Na$_5$Nd$_4$Ge$_4$O$_{16}$F [I$\bar{4}$] by r2SCAN, at 300 K with vibrations → vibrationally corrected r²SCAN volume at room temperature 13.98 A^3/atom
Mg$_4$CdS$_5$ [R$\bar{3}$m] by r2SCAN, at 300 K with vibrations → vibrationally corrected r²SCAN volume at room temperature 18.49 A^3/atom
Ca$_2$Pt$_3$O$_8$ [R$\bar{3}$m] by r2SCAN, at 300 K with vibrations → vibrationally corrected r²SCAN volume at room temperature 13.32 A^3/atom [expt.: volume 13.13 Å³/atom (diffraction)]
TaNbNi$_6$ [P4/mmm] by r2SCAN, at 300 K with vibrations → vibrationally corrected r²SCAN volume at room temperature 12.14 A^3/atom
BeAl$_2$O$_4$ [R$\bar{3}$] by r2SCAN, at 300 K with vibrations → vibrationally corrected r²SCAN volume at room temperature 10.35 A^3/atom [expt.: BeAl2O4 (Pnma): volume 8.14 Å³/atom (diffraction)]
Be$_2$GeO$_4$ [I$\bar{4}$] by r2SCAN, at 300 K with vibrations → vibrationally corrected r²SCAN volume at room temperature 9.20 A^3/atom
Tm$_2$BeB$_3$C$_2$ [Pmc2$_1$] by r2SCAN, at 300 K with vibrations → vibrationally corrected r²SCAN volume at room temperature 10.79 A^3/atom
Hf8Ti3Ta5Al12 [P6mm] by r2SCAN, at 300 K with vibrations → vibrationally corrected r²SCAN volume at room temperature 17.78 A^3/atom
Ag$_6$Zn$_2$Si [Imm2] by r2SCAN, at 300 K with vibrations → vibrationally corrected r²SCAN volume at room temperature 16.53 A^3/atom
Si$_7$C [P$\bar{4}$3m] by r2SCAN, at 300 K with vibrations → vibrationally corrected r²SCAN volume at room temperature 17.41 A^3/atom
NaC$_4$ [Immm] by r2SCAN+rVV10, at 300 K with vibrations → vibrationally corrected r²SCAN volume at room temperature 15.93 A^3/atom
Mg2Cu3Zn [P63/mmc] by r2SCAN, at 300 K with vibrations → vibrationally corrected r²SCAN volume at room temperature 14.64 A^3/atom